First-principles data

r2SCAN+rVV10 predicts that NiAlAsSe (P-3m1) has a magnetic moment of 0.00 μB per atom.
r2SCAN+rVV10 gives LuScCl4 (P-3m1) (remark: the magnetic order is undecided) a magnetic moment of 0.00 μB per atom.
r2SCAN+rVV10 predicts that Cu3In2Sb4 (P3) has a magnetic moment of 0.00 μB per atom.
r2SCAN predicts that WFe5Si2 (P-4m2) has a magnetic moment of 1.41 μB per atom.
r2SCAN gives CeMnNi4 (F-43m) a magnetic moment of 0.84 μB per atom. As measured, it has a saturation moment per atom of 0.8233 μB (cubic MgCu4Sn-type, 2 K, magnetization).
r2SCAN gives Li13Ti15C135 (Cmmm) a magnetic moment of 0.00 μB per atom.
r2SCAN+rVV10 predicts that ScCrTaO7 (P-1) has a magnetic moment of 0.00 μB per atom.
r2SCAN predicts that Co2Zr2TaN5 (P1) (remark: the magnetic order is undecided) has a magnetic moment of 0.18 μB per atom.
r2SCAN predicts that B8 baria has a magnetic moment of 0.00 μB per atom.
r2SCAN+rVV10 predicts that Bi3GaSe6 (P-3m1) has a magnetic moment of 0.00 μB per atom.
r2SCAN+rVV10 predicts that SiAs2Se5 (C2/m) has a magnetic moment of 0.00 μB per atom.
r2SCAN+rVV10 gives IrO(AsO4) (C2/c) a magnetic moment of 0.00 μB per atom.
r2SCAN predicts that Fe4Rh3Ir9 (Pm-3n) has a magnetic moment of 0.00 μB per atom.
r2SCAN+rVV10 gives iron monosulfide (I-4m2) a magnetic moment of 0.00 μB per atom.
r2SCAN predicts that Ta9B16N25 (P3) has a magnetic moment of 0.03 μB per atom.
r2SCAN predicts that Pa2AlC2 (P4/nmm) has a magnetic moment of 0.00 μB per atom.
r2SCAN+rVV10 predicts that CdFe2S4 (I-42m) has a magnetic moment of 0.00 μB per atom.
r2SCAN+rVV10 predicts that Ag7Sb (P4/mmm) has a magnetic moment of 0.00 μB per atom.
r2SCAN predicts that Sr5C2Te (Cm) (remark: the magnetic order is undecided) has a magnetic moment of 0.07 μB per atom.
r2SCAN predicts that Ca3Y7Co9RuC10 (P2) has a magnetic moment of 0.00 μB per atom.
r2SCAN predicts that ScMgCrH6 (F-43m) has a magnetic moment of 0.11 μB per atom.
r2SCAN+U predicts that Cu2CoO2 (Cccm) has a magnetic moment of 0.00 μB per atom.
r2SCAN predicts that HgZnI2 (I-4m2) has a magnetic moment of 0.00 μB per atom.
r2SCAN predicts that V5Cr2B12 (Immm) has a magnetic moment of 0.00 μB per atom.
r2SCAN predicts that monoclinic Cr3S4 has a magnetic moment of 0.00 μB per atom.
r2SCAN predicts that Mg3ZrO5 (C2/m) has a magnetic moment of 0.00 μB per atom.
r2SCAN+U gives Sr3VO5 (Pnma) a magnetic moment of 0.00 μB per atom.
r2SCAN gives Cs5Au5HgBi4 (P2/c) a magnetic moment of 0.00 μB per atom.
r2SCAN+rVV10 predicts that Sn2GeAs4 (C2/m) has a magnetic moment of 0.00 μB per atom.
r2SCAN+rVV10 predicts that InCr2BS6 (C2/m) has a magnetic moment of 0.00 μB per atom.
r2SCAN predicts that CsSeO2F (Pnma) has a magnetic moment of 0.00 μB per atom.
r2SCAN+rVV10 predicts that Ag2ZnSb (P-1) has a magnetic moment of 0.00 μB per atom.